First-principles data

Crystal & Symmetry & Case & Theory & Remark & Result & measured \\
\hline
CoZrHfP & Pm & (1+1) SL & MACE-MPA-0 (machine-learned potential) & - & energy of formation -0.94 eV/atom & - \\
PdNi & P4/nmm & (2+2) SL & DFT (PBE) & - & density of states within about 0.4 eV of the Fermi level 1.415 states/eV per atom; spin polarisation near the Fermi level -54.47 %; largest spin moment on one atom 0.780 μB & - \\
Zn$_{2}$CdMgO$_{4}$ & P3m1 & (1+1) SL & DFT (PBEsol) & - & volume 12.9 Å³/atom & - \\
Sc$_{2}$SeTe$_{2}$ & - & sheet, bilayer, 0° twist, Te atop Te & HSE03 & doubtful & ionization energy 5.62 eV & - \\
In$_{2}$SeS & - & sheet, 2L, parallel, top-layer Se over bottom-layer S & PBE+D3(BJ) & - & lattice constant a 3.933 Å; mean distance to the nearest neighbour 2.593 Å; height between the outermost atoms 14.22 Å; spacing of the two layers' centres 8.939 Å & - \\
WZ aluminium arsenide & - & - & DFT (PBEsol) & doubtful & volume 22.9 Å³/atom & AlAs (F-43m): volume = 22.67 Å³/atom (diffraction) \\
Sn$_{2}$S$_{2}$TeSe & P3m1 & (2+2) SL & PBE+D3(BJ) & - & density 5.573 g/cm³; mean distance to the nearest neighbour 2.693 Å; lattice constant a 3.797 Å; lattice constant c 24.25 Å; mean distance from Se to its 3 nearest neighbours 2.711 Å; mean distance from Te to its 3 nearest neighbours 2.919 Å & - \\
OsRu & P$\bar{6}$m2 & (1+1) SL & DFT (PBEsol) & - & resistivity times mean free path, ρλ (along c) 4.117 10⁻¹⁶ Ω m² & - \\